- B2 FeRh (Pm-3m), -4.5% biaxial strain in the (001) plane, other dimensions held: r2SCAN total magnetic moment per atom 2.17 μB/atom; vs experiment: unstrained FeRh (CsCl-type, Pm-3m): saturation moment per atom 1.85 μB (polycrystal, 52.0 at.% Rh; high-temperature ferromagnetic phase, extrapolated to 0 K, magnetization)
- Ge₂VSbTe₅ (P3m1): HSE03 total magnetic moment per atom 0.23 μB/atom
- vanadium ditelluride, two-dimensional crystal, on the lattice of MoTe2: revPBE total magnetic moment per atom 0.32 μB/atom
- Ni₃ZnO₄ (R3̄m), -2% biaxial strain in the (0001) plane: PBEsol+U total magnetic moment per atom 0.00 μB/atom
- Ba2SnRuO6 (Fm-3m): r2SCAN total magnetic moment per atom 0.21 μB/atom
- TiZrCr₂N₄ (Pmm2), +1.5% uniaxial strain along [010]: PBEsol total magnetic moment per atom 0.54 μB/atom
- lanthanum pentanickel (P6/mmm), on the lattice of LuNi5: PBEsol total magnetic moment per atom 0.19 μB/atom
- Ti₂PdCoCa₆O₁₂ (R32): PBE (remark: doubtful: a missing or small moment may come from starting with too little spin, or none) total magnetic moment per atom 0.15 μB/atom
- FeAu7 (I4/mmm), +2% uniaxial strain along [110]: PBEsol total magnetic moment per atom 0.00 μB/atom
- Co₂RhRu (R3̄m): PBEsol (remark: doubtful) total magnetic moment per atom 0.65 μB/atom
- NiAs-type CrTe (P63/mmc), spins alternating (0001) planes: PBE total magnetic moment per atom 0.00 μB/atom; vs experiment: CrTe (hexagonal pyrrhotite structure, P63/mmc): saturation moment per atom 1.2 μB (0 K)
- Pd₆FeMn (P4/mmm), -0.75% biaxial strain in the (001) plane: PBEsol total magnetic moment per atom 1.09 μB/atom
- RuTiSr₂O₆ (P4/mmm), at 2 GPa: AM05 (remark: doubtful) total magnetic moment per atom 0.00 μB/atom
- RuIr2VO8 (Cmm2): revPBE total magnetic moment per atom 0.06 μB/atom
- spinel MnSc₂S₄, +0.8% uniaxial strain along [001]: PBE total magnetic moment per atom 0.71 μB/atom
- Ni (Fm-3m): revPBE total magnetic moment per atom 0.66 μB/atom; vs experiment: saturation moment per atom 0.6 μB (bulk value)
- VHfO₄ (P4/mmm), at 6 GPa: PBEsol total magnetic moment per atom 0.17 μB/atom
- L12 PtFe₃: r2SCAN total magnetic moment per atom 2.32 μB/atom; vs experiment: saturation moment per atom 2.15 μB
- VCuNa₄O₅ (Cmcm): r2SCAN total magnetic moment per atom 0.18 μB/atom
- PdCo2IrGe2 (P-6m2): PBE total magnetic moment per atom 0.38 μB/atom
- NiPdMnFe (Pmmm), +1% uniaxial strain along [010]: PBE total magnetic moment per atom 1.87 μB/atom
- Ni₂CoMn (F4̄3m), on the lattice of PdCoNi2: LDA total magnetic moment per atom 1.54 μB/atom
- NbRuO₄ (Cmmm), +0.75% shear strain between [001] and [010]: AM05 total magnetic moment per atom 0.14 μB/atom
- Al₈Ni₄Ca (I4/mmm): PBE total magnetic moment per atom 0.00 μB/atom
- ZnMn2Se4 (Fd-3m): PBE total magnetic moment per atom 1.13 μB/atom
- VSTe (P3̄m1): r2SCAN+rVV10 total magnetic moment per atom 0.30 μB/atom
- V₂SrC₂ (P4mm), spins ferromagnetic: RPBE total magnetic moment per atom 0.13 μB/atom
- FeScBi₂O₆ (R3), +3% biaxial strain in the (11-20) plane: PBEsol total magnetic moment per atom 0.50 μB/atom
- LaMn2Li3 (P6/mmm), +2.4% uniaxial strain along [1-100]: r2SCAN total magnetic moment per atom 0.00 μB/atom
- NiCo₂Fe (P4/mmm), +1% biaxial strain in the (100) plane, other dimensions held: PBE total magnetic moment per atom 1.62 μB/atom
- FeHgCaF₆ (P3̄1c): PBE+U total magnetic moment per atom 0.00 μB/atom
- Ni₃Co₃FeMn (Pmm2), on the lattice of MnFePd3Ni3: PBEsol total magnetic moment per atom 1.64 μB/atom